We ran PET-OMAD-S (machine-learned potential) on GaAl2P2Sb (space group Imm2) (remark: without LO-TO splitting) and found that its highest phonon wavenumber at q = 0 (without LO–TO splitting) is 411 1/cm. We ran DD-r²SCANH on ZnGeS3 (space group R-3) and found that its computed lowest direct band-gap energy E_dir is 2.328 eV. We ran WC on NbVW (space group P3m1) and found that its computed band gap E_g is 0.00 eV. When Mg2PdAg (space group P4/mmm) is calculated with OFR2 (remark: doubtful), the near-Fermi-level density of states (DOS, window half-width ≈ 0.2 eV) is 0.339 states/eV per atom and the average Fermi velocity is 8.874 10⁵ m/s. We ran OFR2 on Mg6CuGa (space group I4/mmm) and found that its volume per atom is 19.2 Å3/atom. We ran r²SCANh on CdAlSbTe (space group Cm) and found that its computed band gap E_g is 1.91 eV. We ran DFT (LDA) on Ba3SiS4O (space group R3m) and found that its E_f is -2.18 eV atom⁻¹. We ran PET-OMat-S (machine-learned potential) on CoPtSi2 (space group Pmc2_1) and found that its bulk modulus is 183 GPa. We ran AM05 on Zn2InPN4 (space group I-4) and found that its computed band gap E_g is 1.62 eV. We ran revPBE0 on RbKCl2 (space group Fm-3m) and found that its computed band gap E_g is 6.87 eV. When BaSrCa2O2Se2 (space group P3m1) is calculated with DFT-PBEsol, the bulk modulus is 50 GPa. When SrCaMo2O8 (space group I-4) is calculated with SG4, the volume per atom is 13.7 Å3/atom. We ran SG4 on CsNaPH (space group P3m1) and found that its lowest optical phonon frequency at Γ (imaginary shown as negative) is 82.52 1/cm, its relative permittivity ε_r (electronic contribution, averaged over directions) is 4.929 and its zero-frequency electronic refractive index (directional average) is 2.220. We ran revM06 on α-cristobalite GeO2 (space group P41212) and found that its computed band gap E_g is 7.64 eV. As measured, GeO2 (rutile, P42/mnm) has a band gap of 4.68 eV (10 K, optical absorption). We ran DFT-r2SCAN on Hf3VC4 (space group Pm-3m) and found that its volume per atom is 11.7 Å3/atom. When Mo3AlGa2Sb3 (space group Fmm2) (-2.4% biaxial strain in the (100) plane) is calculated with DFT-r2SCAN, the distance from antimony to the furthest atom in its first coordination sphere is 2.881 angstrom and the ε_zz (z normal to the (100) plane) is 0.937 %.